First-principles data

We ran MS-PBEl on orthorhombic Sn₂GePb₅ (space group No. 35) (under biaxial strain of +3% in the (001) plane, other dimensions fixed) and found that its calculated band gap is 0.00 eV.
We ran SG4 on hexagonal Y₂Ni₂GeSi (space group No. 187) and found that its calculated band gap is 0.00 eV.
We ran HSE06 on hexagonal YCuSi (space group No. 187) and found that its calculated band gap is 0.00 eV.
When cubic IrAu₃ (space group No. 221) (using the IrPd₃ cell parameters) is calculated with HSE06, the calculated band gap is 0.00 eV.
When monoclinic Sn₄SSe₂Te (space group No. 10) is calculated with HISS, the calculated band gap is 0.00 eV.
We ran HSE06+D3(BJ) on monoclinic SnClBr₃ (space group No. 9) and found that its calculated band gap is 2.76 eV.
We ran DD-RSH-CAM on rhombohedral Ba₃As₂O₈ (space group No. 166) (using the Ba₃Ta₂O₈ cell parameters) and found that its calculated band gap is 7.85 eV.
When tetragonal CoNi₅ (space group No. 123) is calculated with HSE03, the calculated band gap is 0.00 eV.
We ran HSE06 on cubic Li₃Sb (applied [110]–[001] shear of +1.2%) and found that its calculated band gap is 1.17 eV. Measurements on unstrained Li3Sb (β, Fm-3m) find a band gap of 1.25 eV.
When tetragonal Ba₂ZrTiN₄ (space group No. 99) is calculated with DD-RSH-CAM, the calculated band gap is 2.39 eV.
When trigonal ScGa₄AlP₆ (space group No. 156) is calculated with HSE06, the calculated band gap is 1.71 eV.
We ran r2SCAN+rVV10 on orthorhombic MgZn₃SeTe₃ (space group No. 25) and found that its calculated band gap is 1.86 eV.
When monoclinic NaLa₂TlTe₄ (space group No. 10) is calculated with B3LYP, the calculated band gap is 2.36 eV.
We ran HISS+SOC on orthorhombic Ga₄S₄TeSe (space group No. 44) and found that its calculated band gap is 3.33 eV.
We ran PBEsol+DMFT on tetragonal HfMoSn (space group No. 107) and found that its calculated band gap is 0.00 eV.
We ran HSE06 on tetragonal Zn₄SeSPo₂ (space group No. 82) (+1% axial strain in the [110] direction) and found that its calculated band gap is 1.21 eV.
When orthorhombic RbNa₂AgS₂ (space group No. 58) is calculated with r2SCAN, the calculated band gap is 2.60 eV.
We ran r2SCAN on cubic ordered Mg₀.₇₅Zn₀.₂₅Te (space group No. 215) and found that its calculated band gap is 2.42 eV.
When YGaF6 (space group Fm-3m) is calculated with RS-DDH, the calculated band gap is 12.08 eV.
We ran TPSS on cubic K₂NaIrH₆ (space group No. 225) and found that its calculated band gap is 2.76 eV.
We ran HSE06 on tetragonal SrAuPdSi₂ (space group No. 119) and found that its calculated band gap is 0.00 eV.
When triclinic HfSeS₄ (space group No. 2) is calculated with optB88-vdW, the calculated band gap is 0.94 eV.
When hexagonal YHfN (space group No. 187) is calculated with HSE06, the calculated band gap is 0.00 eV.
We ran HLE17 on orthorhombic Cu₂S₃ (space group No. 43) (using the Ag₂S₃ cell parameters) and found that its calculated band gap is 1.66 eV.
We ran N12 on orthorhombic CaAl₂PtPb (space group No. 42) and found that its calculated band gap is 0.00 eV.
When tetragonal Rb₂ZnGeTe₄ (space group No. 121) is calculated with DD-RSH-CAM, the calculated band gap is 1.76 eV.
We ran WC on trigonal ordered In₀.₂₅Al₀.₇₅N (space group No. 156) and found that its calculated band gap is 1.40 eV.
We ran B3LYP on cubic LiYPtSn (space group No. 216) and found that its calculated band gap is 1.48 eV.
We ran WC on tetragonal KNaLiVSe₄ (space group No. 82) and found that its calculated band gap is 0.87 eV.
When tetragonal Ag₄Pd₄Ge (space group No. 139) is calculated with HSE06, the calculated band gap is 0.00 eV.
When tetragonal Ti₄AgAl₅ (space group No. 123) is calculated with HSE03, the calculated band gap is 0.00 eV.
We ran DD-r2SCANH on wolframite-type MgMoO₄ and found that its calculated band gap is 4.75 eV. Experiment gives MgMoO4 (C2/m) an optical gap of 4.97 eV (the energy at which the edge's Urbach tails converge, from 100 to 500 K, by optical absorption, on a single crystal).